Computed values

Compound, Space group, System, measured, Method, Remark, Result
Ca1 O3 Ti1, Pm-3m, lattice fixed to that of CaZrO3, -, GLLB-SC, doubtful, reciprocal of the direction-averaged inverse hole effective mass 1.652 m₀
Ge1 O6 Pb2 Zr1, Amm2, "(100) biaxial strain, ε = -1.2%", -, PBEsol, -, calculated minimum direct band gap 2.232 eV
Cu2 Mn1 Sn1, Cmcm, "under biaxial strain of -2.25% in the (100) plane, other dimensions fixed", "unstrained Cu2 Mn1 Sn1 (Heusler, Fm-3m): ordered moment 4.1 μB (for Mn)", PBEsol, -, mean density of states in a window of roughly ±0.2 eV centred on EF 0.500 states/eV per atom; electron spin polarization in an energy window around EF -18.95 %; maximum site-projected spin moment 3.006 Bohr magnetons; energy difference ΔE with respect to the unstrained lattice 14.31 meV/atom; ⟨σ∥⟩ (tension positive) -7.305 GPa
Cu1 O3 Pb1 Sr1, Imm2, -, -, r2SCAN, doubtful: it includes the strain energy of another functional's geometry, formation enthalpy -1.67 eV/atom
Sc2InN3, Immm, -, -, PBEsol, doubtful, reciprocal of the direction-averaged inverse hole effective mass 0.579 m₀
Al5 Cu1 S8, F-43m, -, -, PBE, -, formation enthalpy -1.01 eV/atom
ordered Mg0.5Hg0.5Se0.5Te0.5, R3m, -, -, MACE-MPA-0 (machine-learned potential), -, isotropic shear modulus μ (Hill approximation) 13.74 GPa; Hill-averaged Young's modulus 36.71 GPa; stiffness matrix element C11 61.62 GPa; stiffness matrix element C12 28.22 GPa; stiffness matrix element C13 23.05 GPa; stiffness matrix element C33 62.94 GPa
Li2 Nb1 P1 S6, R3, -1% strain applied along the [1-100] axis, -, PBE+D3(BJ), -, electron band mass 1.36 m₀
ordered MoS0.25Se1.75, P3m1, -, -, PBE+D3(BJ), -, volume per atom 19.4 Å3/atom
ordered MgS0.4Se0.4Te0.2, R3m, -, -, LDA, -, reciprocal of the direction-averaged inverse hole effective mass 0.466 m₀
Pt2 Se6 Sn1, P-3m1, +3% strain applied along the [0001] axis, -, PBE+D3(BJ), -, average strain perpendicular to the loading direction -0.432 %
O5 V2, C2/m, lattice fixed to that of Nb2O5, unstrained O5 V2 (Pmmn): band gap 2.1 eV, PBEsol, -, calculated VBM–CBM gap 0.98 eV
O1 S3 Zn4, P3m1, "(0001) biaxial strain, ε = +1%", -, PBEsol, -, cell length a 3.697 Å; cell parameter along the c axis 11.80 Å; mass density 4.443 g/cc; mean nearest-neighbor separation 2.190 Å; shortest center-to-vertex distance in the Zn coordination polyhedron 1.952 Å; maximum first-shell bond length around zinc 2.319 Å
Co1 Ru1 Si4, P4/mmm, -, -, vdW-DF2, -, mean density of states in a window of roughly ±0.2 eV centred on EF 0.424 states/eV per atom
Sc1 V1 Zn2, P4/mmm, moments aligned ferromagnetically, -, PBEsol, -, cell length a 3.222 Å; cell parameter along the c axis 6.033 Å; mass density 6.008 g/cc; mean nearest-neighbor separation 2.687 Å
VTi3Si2Ge2, Pm, -1.2% biaxial strain in the (010) plane, -, PBEsol, -, mean density of states in a window of roughly ±0.2 eV centred on EF 0.527 states/eV per atom; energy difference ΔE with respect to the unstrained lattice 3.498 meV/atom; ⟨σ∥⟩ (tension positive) -3.215 GPa
Al1 As2 Ga2 Sb1, P3m1, -1% strain applied along the [11-20] axis, -, PET-OMat-S+D3(BJ) (machine-learned potential), -, volume per atom 24.9 Å3/atom
ordered Si0.25Ge0.75, P3m1, -, -, LDA, without LO-TO splitting, highest phonon wavenumber at q = 0 (without LO–TO splitting) 406 1/cm
Al6 Co1 Nb1, C2/m, lattice fixed to that of TiNbAl6, -, PBEsol, -, mean density of states in a window of roughly ±0.2 eV centred on EF 0.488 states/eV per atom
Ag1 B1 Zn3, P6/mmm, at 6 GPa, -, PBE, -, calculated VBM–CBM gap 0.00 eV
Ga1 In1 O3, R32, -, "Ga1 In1 O3 (β-Ga2O3 type, C2/m): band gap 3.3 eV (approximate)", HSE06@PBE, "doubtful: the step to a band edge, which was taken from another method's bands, may not hold here", calculated VBM–CBM gap 2.97 eV
Hf2 Mo3 N8 Ti3, Pm, -, -, PET-MAD-S 1.6 (machine-learned potential), -, volume per atom 10.4 Å3/atom
Ge1 O2, R32, -, "Ge1 O2 (P42/mnm): electronic permittivity 4.4 (along c); Ge1 O2 (amorphous): refractive index 1.607 (at 589 nm); Ge1 O2 (hexagonal, P3121): size of the birefringence 0.04", PBE, -, minimum optical phonon frequency ω_min at the Γ point (imaginary modes negative) -72.22 1/cm; mean electronic dielectric constant ε∞ 2.475; mean long-wavelength refractive index 1.573; birefringence Δn (ne − no) 0.044
ordered Mg0.5Cd0.25Zn0.25S, P4/mmm, -, -, PBEsol, doubtful, mean density of states in a window of roughly ±0.2 eV centred on EF 0.056 states/eV per atom
2H-SiC, P63mc, -1% strain applied along the [0001] axis, "unstrained SiC (α, wurtzite, P63mc): electron mass 0.6 m_e", WC, -, electron band mass 0.35 m₀
ordered In0.4Ga0.4Al0.2P, Cm, "(010) biaxial strain, ε = +1%", -, PET-OMat-S (machine-learned potential), -, energy difference ΔE with respect to the unstrained lattice 2.155 meV/atom; ⟨σ∥⟩ (tension positive) 1.468 GPa
In1 Sb1, -, -, volume 33.85 Å³/atom (diffraction), r2SCAN, -, volume per atom 35.3 Å3/atom
ZrCoBi, F-43m, +1.5% uniaxial strain along [110], -, PBEsol, -, mass density 10.24 g/cc; mean nearest-neighbor separation 2.646 Å; shortest center-to-vertex distance in the Bi coordination polyhedron 2.654 Å; maximum first-shell bond length around bismuth 2.675 Å; average strain perpendicular to the loading direction -0.431 %
vacancy-ordered double perovskite Rb2SnBr6, Fm-3m, "-2.25% biaxial strain in the (001) plane, other dimensions held", -, PBEsol, -, electron band mass 0.27 m₀
Al1 Ru3 Si1 Y1, P63/mmc, -, -, PBE, -, mean density of states in a window of roughly ±0.4 eV centred on EF 0.978 states/eV per atom
Ge2 Nb1 Si2 Ti3, Pmmm, at 5 GPa, -, PBE, -, volume per atom 15.2 Å3/atom
C1 O2, C2, -, "C1 O2 (Pa-3): volume 14.82 Å³/atom (150 K, diffraction)", PBEsol, -, volume per atom 9.2 Å3/atom